DFT results

Compound, Space group, System, Method, Remark, Result, lab value
Lu2Si2O7, "C2/m, #12", "Ru(Si), 1 of 6 replaced", r2SCAN0, -, calculated largest energy gap near the Fermi level 4.263 eV; calculated gap between the highest occupied and lowest unoccupied levels 4.263 eV, "undoped Lu2Si2O7 (C2/m): optical gap 7.15 eV (10 K, exciton peak in synchrotron VUV luminescence excitation)"
H4MnPO5F, "P-1, #2", "Vac(H)^0 (site 3 of 4), supercell size: 24 atoms", HSE06, doubtful, calculated largest energy gap near the Fermi level 2.208 eV, -
CaBiS2Cl, "C2/m, #12", -, HSE06, -, calculated largest energy gap near the Fermi level 2.898 eV; calculated gap between the highest occupied and lowest unoccupied levels 2.898 eV, -
monoclinic AlNbO4, "C2/m, #12", -, r2SCAN+D3(BJ)-ATM, -, calculated largest energy gap near the Fermi level 4.042 eV; calculated gap between the highest occupied and lowest unoccupied levels 4.042 eV, -
NiVO4, "Imma, #74", -, HSE06, -, calculated largest energy gap near the Fermi level 1.782 eV; calculated gap between the highest occupied and lowest unoccupied levels 1.782 eV; maximum local spin moment 0.931 μB, -
Rb2InBiBr6, R3, -, PBEsol, -, calculated largest energy gap near the Fermi level 1.159 eV; calculated gap between the highest occupied and lowest unoccupied levels 1.159 eV, -
Cd3Zn2SeTe4, "F222, #22", "Br(Te) (next to 2 Cd and 2 Zn), 1 of 12 replaced", r2SCAN, -, calculated largest energy gap near the Fermi level 1.053 eV; calculated gap between the highest occupied and lowest unoccupied levels 0.000 eV, -
pseudobrookite-type Al2TiO5, -, "Ru(Ti), doped with 25% ruthenium", GW (G0W0 from r2SCAN), -, calculated largest energy gap near the Fermi level 2.015 eV; calculated gap between the highest occupied and lowest unoccupied levels 2.015 eV, -